Calculated properties

Mn$_{6}$AlSi in P4/mmm was studied in r2SCAN+DMFT at 600 K with a fixed double counting, where its relative change in resistivity for a tenfold reduction in the assumed scattering rate equals 5 %, its DMFT power factor in the paramagnetic state at 600 K equals 0.3 μW/(cm K²) and its κ$_{e}$(600 K) from paramagnetic DMFT equals 10.8 W/(m K).

Within Boltzmann equation in r2SCAN+rVV10, with Nb's mass set to 180.9, Nb$_{2}$Se$_{9}$ in P$\bar{1}$ (temperature: 300, mass of: Nb, mass: 180.9) is found to have a wave-like tunneling fraction of the lattice thermal conductivity at 300 K from the Boltzmann transport equation in r2SCAN with the mass of one element altered of 9.78 %, a r2SCAN BTE 4ph share of heat-carrying phonon scattering at T = 300 K with mass substitution on one element of 15.4 %, a κ-weighted median phonon MFP at 300 K with mass substitution on one element (Boltzmann transport, r2SCAN meta-GGA) of 28.0 nm, a lattice thermal conductivity along the a axis at 300 K from the Boltzmann transport equation in r2SCAN with the atomic mass of one element changed of 1.42 W/(m K), a phonon thermal conductivity along the b axis at T = 300 K from r²SCAN Boltzmann transport calculations with the mass of one atomic species modified of 1.21 W/(m K) and a lattice thermal conductivity along the c axis at 300 K (BTE, r2SCAN, one element's mass modified) of 1.17 W/(m K).

Within phonons at Γ and the response to a field (r2SCAN), Ba3AlP3 in Cmce (temperature: 600, bands: hse06, carriers: holes, doping: 19) is found to have a static permittivity entered in the AMSET transport calculation of 20.2 and an effective polar optical phonon energy of 27 meV.

RbLiBeTe$_{2}$ in Cmme (gap: HSE06, wavelength: 589, thickness: 500) was studied in r2SCAN+rVV10, where its calculated E$_{P}$ at the smallest direct gap equals 0.00 eV.

magnesite (MgCO$_{3}$) in R$\bar{3}$c was studied in an optimally tuned hybrid, where its calculated bandgap equals 9.33 eV.

FeB-type HfB was studied in r²SCAN, where its ratio of the second-largest to the largest principal plasma energy equals 0.61, its flat-surface solar absorptance equals 51 %, its daylight transmittance at a film thickness of 10 nm equals 31 %, its plasmonic quality factor −ε$_{1}$/ε$_{2}$ at 633 nm equals 0.00, its power reflection coefficient at 633 nm equals 42 % and its reflectance difference between polarizations at 633 nm equals 15 points.

Within r²SCAN, Cu$_{3}$Ta$_{2}$O$_{8}$ in P$\bar{1}$ is found to have a cell volume per atom of 11.5 Å³ per atom.

Within r²SCAN, RaNb$_{7}$O$_{9}$ in P4/mmm is found to have a cell volume per atom of 13.1 Å³ per atom.

Within r²SCAN, SrCaSn in Pnma is found to have a density of 3.90 g/cm³, an energy relative to the most stable decomposition products of -36 meV/atom and a cohesive energy of 3.19 eV/atom.

DyPt2Si in Pnma, orthorhombic was studied in r2SCAN with the coupling to phonons, where its r2SCAN Sommerfeld coefficient equals 5.45 mJ/(mol K²).

InNb3O9 in P21/c was studied in r2SCAN+rVV10, where its cell volume per atom equals 12.8 Å³ per atom.

Within r²SCAN, the (11-20) surface of Rb4CdBr6 in R-3c is found to have an E$_{surf}$ of 0.15 J m⁻².

Within r2SCAN+rVV10, the (0001) surface of Bi2Ga2Te5 in P-3m1 is found to have an E$_{surf}$ of 0.18 J m⁻².

In experiments on MoAlB (Cmcm), the bulk modulus is 232.9 GPa (layered orthorhombic MoAlB, ceramic, 300 K, resonant ultrasound spectroscopy). Within r²SCAN, MoAlB MAB phase in Cmcm is found to have a bulk modulus of 225 GPa.

BaAg$_{2}$As$_{2}$ in I4/mmm was studied in GGA-PBEsol, where its enthalpy of formation equals -0.51 eV/atom.

Sr$_{5}$Ti$_{2}$N$_{6}$ in C2/c was studied in r2SCAN+rVV10, where its cell volume per atom equals 18.2 Å³ per atom.

Within r²SCAN, Hf3BN2 in Immm is found to have a r²SCAN fraction of the positive part of CTE(300 K) compensated by modes with γ$_{i}$ < 0 of 0.00 % and a mean linear thermal expansion coefficient at 300 K within the full quasi-harmonic approximation (r2SCAN) of 6.9 ppm/°C.

LiYMo$_{2}$O$_{8}$ in P$\bar{1}$ was studied in r²SCAN, where its net magnetic moment μ equals 0.00 μB per atom.

Within r²SCAN, the (130) surface plane of alpha-Zn$_{3}$V$_{2}$O$_{8}$ is found to have a valence band maximum below the vacuum level of 7.93 eV.

Within HSE, baddeleyite-type NbON in P2$_{1}$/c is found to have a κ$_{L}$ along a at 300 K (HSE06, BTE) of 20.09 W/(m K), a κ$_{L}$ along b at 300 K (BTE, HSE06) of 21.21 W/(m K), a lattice thermal cond. κ$_{latt}$ ∥ c (T = 300 K, HSE06, Boltzmann eq.) of 20.24 W/(m K), a Λ$_{50}$ at 300 K (phonon BTE, HSE06) of 53.4 nm, a direction-averaged LTC in the isotopically pure limit at 300 K (phonon BTE at the HSE06 level) of 20.58 W/(m K) and a relative contribution of four-phonon processes to the scattering of heat-carrying modes at 300 K, from the Boltzmann transport equation with HSE06 of 2.4 %.

Within r²SCAN, Ti$_{2}$Co$_{3}$Sn$_{2}$ in P$\bar{4}$m2 is found to have a modulus of rigidity (G) of 74 GPa and a Young's modulus (Y) of 191 GPa.

Within AMSET (on HSE06's bands), K$_{4}$Au$_{6}$S$_{5}$ in P$\bar{6}$2c is found to have an electron mobility (μ$_{e}$) in the PD of 52.3 cm²/Vs and a photodiode hole mobility μ$_{h}$ of 1.6 cm²/Vs.

In experiments on KLaTe2 (R-3m), the volume is 38.36 Å³/atom (diffraction). Within r2SCAN+rVV10, KLaTe2 in R-3m is found to have a cell volume per atom of 38.4 Å³ per atom.

Within Boltzmann equation in r2SCAN, BeSiAsP in Cc is found to have a r2SCAN BTE coherent share of κ$_{lat}$ at 300 K of 0.09 %, a ratio of κ$_{L}$ in the most conductive direction to that in the least conductive at 300 K (Boltzmann transport, r²SCAN) of 1.09, a worst-direction phonon thermal conductivity k$_{ph}$ at 300 K (Boltzmann transport, r2SCAN) of 73.36 W/(m K), a mean phonon Γ/ω (r2SCAN, 300 K) of 0.3 % and a κ$_{l}$,avg (300 K, phonon BTE, r2SCAN) of 76.01 W/(m K).

Within r²SCAN, gamma-brass Au$_{5}$Cd$_{8}$ is found to have a density of 12.51 g/cm³, an energy relative to the most stable decomposition products of 48 meV/atom, a cohesive energy of 2.14 eV/atom and a total density of states (TDOS) at E$_{F}$ of 0.14 per eV per atom.

Within r²SCAN, Hf$_{2}$TiO$_{6}$ in C2/c is found to have a bulk modulus of 242 GPa.

Within r2SCAN+U, CdNiP2O7 in C2 is found to have a density of 4.60 g/cm³ and an energy relative to the most stable decomposition products of 7 meV/atom.

Within strained cells' stresses (r2SCAN), Y$_{2}$ScN$_{3}$ in P$\bar{3}$m1 (temperature: 300, bands: hse06, carriers: electrons, doping: 19) is found to have a longitudinal elastic modulus (AMSET input) of 358 GPa.

La$_{2}$Cu$_{4}$Zn$_{5}$ in Fmmm was studied in r²SCAN, where its density equals 7.37 g/cm³, its energy relative to the most stable decomposition products equals 26 meV/atom, its cohesive energy equals 3.07 eV/atom and its total density of states (TDOS) at E$_{F}$ equals 0.43 per eV per atom.

Within r²SCAN, AgCuZnSnTe$_{4}$ in I$\bar{4}$ is found to have a density of 5.92 g/cm³, an energy relative to the most stable decomposition products of 10 meV/atom, a cohesive energy of 2.84 eV/atom and a total density of states (TDOS) at E$_{F}$ of 0.02 per eV per atom.

Within phonons alone in PBEsol, at 300 K, Ti2Ag in I4/mmm is found to have an electron λ$_{mfp}$(300 K) of 6.4 nm.

RaTiO$_{3}$ in Amm2 was studied in r²SCAN, where its cell volume per atom equals 14.0 Å³ per atom.